crystal	symmetry	case	theory	remark	theoretical smallest direct gap [eV]	experiment
In2SeS	R3m	+3.38% shear strain between [1-100] and [0001]	WC	-	0.353	-
löllingite-type RuAs₂	-	biaxial ε_∥ = +3%, (001) plane	r²SCAN	-	0.909	-
Al₂TeSe	-	two-dimensional (2D) nanosheet	LDA	-	1.769	-
Li2O	Fm-3m	+3.6% biaxial strain in the (110) plane	GW (G0W0 from PBE)	-	7.260	-
ZrPtSe₄	P2/c, no. 13	biaxial ε_∥ = -0.5%, (100) plane	HSE06@PBE	-	0.901	-
Pb2GaTaN4	P4mm	at 6 GPa	HSE06@PBE	-	1.291	-
Mo₂Se₃Te	P3m1, no. 156	-0.5% uniaxial deformation along [11-20]	HSE06@PBE	-	1.715	Mo2Se3Te (alloy, P63/mmc): optical gap 1.42 eV (1 layer, photoluminescence peak)
Pb₂ZrTiO₆	Amm2, no. 38	[010] axis strained by +2%, remaining dimensions unchanged	GGA-PBE	-	2.341	-
Y₂Al₃BN₆	P3m1, no. 156	in the unit cell of Sc₂Al₃BN₆	HSE	-	2.797	-
CaTiO₃	R3m, no. 160	-	GW (G0W0 from PBE)	-	4.717	CaTiO3 (orthorhombic perovskite, Pnma): smallest direct gap 3.5 eV (Gamma-Gamma, approximate)
WS₂	-	two-dimensional (2D) nanosheet, under an in-plane biaxial strain of +2.4%	LDA	-	1.671	-
GeSi₅N₈	Pm, no. 6	biaxial ε_∥ = -3%, (001) plane	GLLB-SC	-	6.358	-
SnSi₅C₆	P3m1, no. 156	-	TPSS	-	2.358	-
Ga₃AlO₆	R3, no. 146	+1.5% uniaxial deformation along [0001]	HSE06@PBE	-	5.105	Al0.5Ga1.5O3 (alloy, monoclinic beta, C2/m): band gap 5.15 eV (film, XPS energy loss onset)
Ca₃Al₂N₄	C2/c, no. 15	+1% uniaxial deformation along [001]	HSE06@PBE	-	4.040	-
NaSnIBr2	P4/mmm	-	LDA	-	0.182	-
SnGeSi₂O₈	Pmmm, no. 47	strained +2.25% in shear between [100] and [001]	PBE0@PBE	-	4.399	-
51R-SiC	R3m, no. 160	[0001] axis strained by +1.5%, remaining dimensions unchanged	r2SCANh	-	4.133	unstrained SiC (3C, F-43m): smallest direct gap 6.0 eV (298 K)
Cd₃SSeTe	Imm2, no. 44	-	HSE06@PBE	-	1.268	-
Zn₂GaAl₃O₈	Cm, no. 8	biaxial ε_∥ = +0.8%, (100) plane	SCAN	-	2.824	-
SnGeO4	P21/c	+1.6% biaxial strain in the (001) plane	HSE06@PBE	-	2.174	-
YbMg₂Bi₂	P-3m1, no. 164	biaxial ε_∥ = +2.4%, (0001) plane	HSE	4f levels left out	0.589	unstrained YbMg2Bi2 (P-3m1): band gap 0.3 eV (powder, thermal gap from Arrhenius fit of intrinsic resistivity)
B2 CsI	-	pressure: 1.5 GPa	GGA-PBE	-	4.167	CsI (Pm-3m) at ambient pressure: band gap 6.4 eV
InCl	Cmcm, no. 63	+1.2% uniaxial deformation along [010]	HSE06@PBE	-	1.531	-